Calculated properties

With HSE06+D3, we obtain for tin sulfide (SnS) [Pnma, no. 62] a theoretical bandgap of 0.9 eV. As measured, it has a band gap of 1.1 eV. With r²SCAN, we obtain for copper selenide (CuSe) [P6_3mc, no. 186] a magnetic moment of 0.0 Bohr magnetons per atom. Calculations on K2SiTe3 [P-1, no. 2] with r2SCAN+rVV10 yield a theoretical bandgap of 1.5 eV. Calculations on Hf3GeO8 [I-42m] with r²SCAN yield a maximum thickness-mode coupling k_t² for longitudinal bulk acoustic waves of 8.9 %, a highest longitudinal piezoelectric charge constant of 65.0 pC/N, a maximum longitudinal piezoelectric stress coefficient of 2.35 C m⁻², a largest transverse piezoelectric stress coefficient e31,f of a film clamped in plane of 6.23 C m⁻², a largest g_33 over all crystal orientations of 149.0 mV m/N and a largest ratio of the squared effective piezoelectric coefficient e31,f to the absolute permittivity of 105.3 GPa. Calculations on YIn2 [Cmmm] with GGA-PBEsol yield a resistivity of a square wire of width 8 nm at room temperature of 33.7 uOhm cm. With HSE, we obtain for HgCdTi2O6 [Pmn21] a theoretical smallest direct gap of 3.11 eV. With r2SCAN+rVV10, we obtain for Na2SbAsSe4 [P-1, no. 2] an enthalpy of formation of -0.7 eV atom⁻¹. With r²SCAN, we obtain for KZn4AsP2 [R-3m, no. 166] an electron density-of-states effective mass of 2.19 m0, a lightest principal electron mass of 0.23 m0, an electron effective mass in the heaviest direction of 1.38 m0, an energy separation to the next conduction band at the CBM of 0.97 eV, a valence-band DOS effective mass of 1.20 m0 and an effective hole mass m_h* along the direction of smallest mass of 0.37 m0. Calculations on ScHfNi2H6 [Amm2] with r²SCAN yield a magnetic moment of 0.0 Bohr magnetons per atom. Calculations on intermetallic ZrNiPd2 [I4/mmm, no. 139] with r²SCAN yield an enthalpy of formation of -0.6 eV atom⁻¹. With GGA-PBE, we obtain for intermetallic BaAg [Cmcm, no. 63] a V/N of 37 A^3/atom. As measured, BaAg (Pnma) has a volume of 35.86 Å³/atom (diffraction). With HSE, we obtain for lizardite Mg3Si2O5(OH)4 [P6_3cm, no. 185] a theoretical bandgap of 6.3 eV. With r2SCAN+rVV10, we obtain for BiOAt [Pnma, no. 62] an electron density-of-states effective mass of 0.69 m0, a lightest principal electron mass of 0.28 m0, an electron effective mass in the heaviest direction of 0.59 m0, an energy separation to the next conduction band at the CBM of 0.02 eV, a valence-band DOS effective mass of 1.28 m0 and an effective hole mass m_h* along the direction of smallest mass of 0.24 m0. With HSE, we obtain for potassium silver oxide (KAgO) [I4/mmm, no. 139] a theoretical bandgap of 2.9 eV. Calculations on nickel beryllium silicide (Ni2BeSi3) [P-4m2, no. 115] with a learned potential, on a structure that the potential relaxed and DFT didn't yield an equilibrium volume V_0 from ML force field relaxation only (no DFT relaxation) of 12.34 A^3/atom, an energy of formation ΔE_f from a machine-learned interatomic potential at the geometry optimized with that potential rather than DFT of -0.317 eV atom⁻¹ and a machine-learned force field energy above the hull of competing phases (MLFF-optimised geometry, not optimised by DFT) of 54 meV atom⁻¹. Calculations on tantalum hydride (TaH2) [P6_3mc, no. 186] with r²SCAN yield a ρ_calc of 13.19 g/cm^3, an E_coh per atom of 4.33 eV atom⁻¹ and a DOS at E_F of 0.21 per eV per atom. With r2SCAN+rVV10, we obtain for bismuth tantalum sulfide (BiTaS2) [P-6m2, no. 187] a magnetic moment of 0.0 Bohr magnetons per atom. With r2SCAN+rVV10 with independent particles and HSE06's gap, we obtain for rubidium gold iodide (RbAuI3) [C2/m, no. 12] (remark: on HSE06's gap) a maximum theoretical power conversion efficiency (PCE) of a solar absorber layer 30 nm thick of 17.9 % and an absorption coefficient at 589 nm of 35.65 per μm. Calculations on Ti2Sn [P63/mmc] with r2SCAN+rVV10 yield an energy width of the hyperbolic regime of 0.00 eV, a CIE 1976 a,b chroma of 7, a lightness index L* of 77, an a* (+ red, − green) of -2, a b* color value (+ yellow, − blue) of 6 and a lowest plasma energy E_p over electric-field directions of 1.30 eV. Calculations on intermetallic AcNi2 [P6/mmm, no. 191] with r²SCAN yield a largest atom-resolved magnetic moment of 0.41 Bohr magnetons, a saturation magnetization of 0.00 T, a spin polarization ratio at the Fermi energy (absolute value) of 0.0 % and an energy of the lowest non-ferromagnetic order relative to the ferromagnetic state of -6 meV per magnetic atom. Calculations on intermetallic Li2IrAl [F-43m, no. 216] with GGA-PBEsol yield a ρ_el-ph (T = 300 K, lowest-resistivity direction) of 6.28 uOhm cm, an electrical resistivity anisotropy ratio (max/min) of 1.00, a phonon-limited electrical resistivity at 77 K from the Ziman formula of 0.91 uOhm cm, a temperature coefficient of the phonon-limited resistivity at room temperature of 0.39 % per K, a τ_Drude(300 K) of 18.3 fs and a DFT-PBEsol intraband plasma frequency of 6.52 eV. With r²SCAN, we obtain for Li2Cd3SiAs4 [I-42m, no. 121] a theoretical Kane energy at the minimum direct band gap of 8.17 eV and a theoretical absorption onset relative to the band gap of 0.10 eV. With r2SCAN+rVV10, we obtain for titanium tin sulfide (TiSnS2) [R-3m, no. 166] a theoretical bandgap of 0.0 eV. With r2SCAN+rVV10, we obtain for ScCBr [C2/m] a width of the transparency window above the lowest plasmon of 0.00 eV, an energy width of the hyperbolic regime of 1.77 eV, a CIE 1976 a,b chroma of 13, a lightness index L* of 62, an a* (+ red, − green) of -4 and a b* color value (+ yellow, − blue) of 12.